First-principles data

Formula & Space group & System & Method & Cell volume per atom [A^3/atom] & measured \\
\hline
V5S6 & P-31c & - & DFT-r2SCAN & 14 & - \\
C10H6As4O4 & Fmmm & -1.2% biaxial strain in the (001) plane & r2SCAN+D3(BJ) & 14 & - \\
K3Ba6SbAs2O3 & C2/m & - & DFT-r2SCAN & 29 & - \\
TaW4Cr4 & I4/mmm & - & r2SCAN+rVV10 & 14 & - \\
In2Al5P6As & R3m & -0.75% biaxial strain in the (11-20) plane & PET-OMAD-S (machine-learned potential) & 22 & - \\
Ni2Ag2In5Bi & P3m1 & at 2 GPa & DFT (LDA) & 20 & - \\
ZrNiSi2 & Pmn21 & - & SevenNet-0 (machine-learned potential) & 14 & - \\
CuV2O6 & Amm2 & - & MACE-MPA-0+D3(BJ) (machine-learned potential) & 15 & - \\
Mo2SnSe6 & Cm & -0.8% biaxial strain in the (001) plane & r2SCAN+D3(BJ) & 22 & - \\
α-Y2Si2O7 & P-1 & -1% uniaxial strain along [001] & PET-OMAD-S (machine-learned potential) & 12 & unstrained Y2Si2O7 (P-1): volume 11.89 Å³/atom (diffraction) \\
MgZrF6 & P4/mmm & +1.6% biaxial strain in the (001) plane & DFT (LDA) & 17 & - \\
Mo3Pt5 & P4/mmm & - & r2SCAN+D3(BJ) & 15 & - \\
ordered ZrS1.5Se0.5 & Fmm2 & at 16 GPa & r2SCAN+D3(BJ) & 17 & - \\
AuAgF6 & R-3 & - & DFT-PBEsol & 17 & - \\
Ba2Zn2GeSn & P-6m2 & -3% uniaxial strain along [0001] & DFT-r2SCAN & 29 & - \\
PbSi5CGe5 & P3m1 & - & DFT-PBEsol & 21 & - \\
SrSnO3 & Imma & +1.2% uniaxial strain along [010] & rigid-ion Morse (force field) & 13 & unstrained SrSnO3 (Pnma): volume 13.13 Å³/atom (diffraction) \\
RbK2FeF6 & P21/c & - & PBE+U & 18 & - \\
Ni2Au2In5Bi & P3m1 & - & DFT-r2SCAN & 22 & - \\
PbBeSTe & R3m & at 0.5 GPa & DFT-PBEsol & 22 & - \\
NbP & Pnma & - & rev-vdW-DF2 & 15 & - \\
TaMnAu6 & C2/m & - & DFT-PBEsol & 17 & - \\
Nb3Ru & Cmcm & +1% biaxial strain in the (001) plane & DFT-PBEsol & 16 & - \\
Cu2GeS3 & Imm2 & +3% biaxial strain in the (100) plane & DFT-PBEsol & 19 & - \\